Calculations on Al2AgCuC2O2Cl8 in P1, #1 with DD-RSH-CAM yield a computed smallest direct gap of 8.379 eV.
Calculations on calcium metaniobate in C2/m, #12 with DD-PBE0+SOC yield a computed smallest direct gap of 6.072 eV.
With MVS, we obtain for YAl2GaN4 in Pm a computed smallest direct gap of 3.469 eV.
Calculations on AlSiCN in P3m1, #156 (+1.2% biaxial strain in the (0001) plane) with r²SCAN50 yield a computed smallest direct gap of 8.035 eV.
Calculations on ordered In0.4Ga0.2Al0.4As in I-4m2, #119 (on the lattice of In2GaAl2P5) with PBEsol yield a computed smallest direct gap of 1.045 eV.
Calculations on CdZnSn2As4 in I-4 (at 3 GPa) with rSCAN yield a computed smallest direct gap of 0.295 eV.
Calculations on PbIn2HgCl4 in C2/m, #12 with optB88-vdW yield a computed smallest direct gap of 1.850 eV.
With GLLB-SC, we obtain for rock salt magnesium selenide in Fm-3m, #225 (at 4.5 GPa) a computed smallest direct gap of 4.990 eV. Measurements on MgSe (zincblende, F-43m) at ambient pressure find a band gap of 4.0 eV.
With PBEsol0+SOC, we obtain for Mg2STe in P3m1 a computed smallest direct gap of 2.598 eV.
Calculations on Ba3Sc4O9 in R-3 with HSE06 yield a computed smallest direct gap of 5.327 eV.
With PBEsol, we obtain for magnesium boron nitride in P63/m, #176 a computed smallest direct gap of 2.507 eV.
With WC, we obtain for In2BP3 in I-4m2, #119 a computed smallest direct gap of 0.366 eV.
Calculations on AgY2NaSe4 in P2/m, #10 (at 1 GPa) with DD-r²SCANH yield a computed smallest direct gap of 3.223 eV.
Calculations on In4PAsSb2 in Amm2 with HSE06 yield a computed smallest direct gap of 0.199 eV, a VRH shear modulus G of 27.13 GPa, a Hill Young's modulus EH of 69.35 GPa, a VRH Poisson's ratio of 0.278, an empirical-model Hv of 4.097 GPa and a longitudinal sound velocity vl (polycrystalline) of 4.030 km s⁻¹.
Calculations on ordered PbSe0.5Te0.5 in R-3m, #166 (-3% biaxial strain in the (0001) plane) with r²SCAN yield a computed smallest direct gap of 0.716 eV. Experimentally, unstrained PbSe0.5Te0.5 (alloy, Fm-3m) has a band gap of 0.3 eV (300 K, optical gap).
With r²SCAN, we obtain for Lu4S3O4 in Amm2, #38 a computed smallest direct gap of 2.196 eV.